DFT results

Formula	Space group	Case	experiment	Functional	Volume [Å³/atom]
PbSeSnTe	R3m	-3.6% biaxial strain parallel to (0001)	-	PET-OMat-S (machine-learned potential)	30.8
γ-Li3O4V	-	+3% uniaxial deformation along [001]	unstrained Li3O4V (Pmn21): volume 10.65 Å³/atom (diffraction)	PBEsol	10.9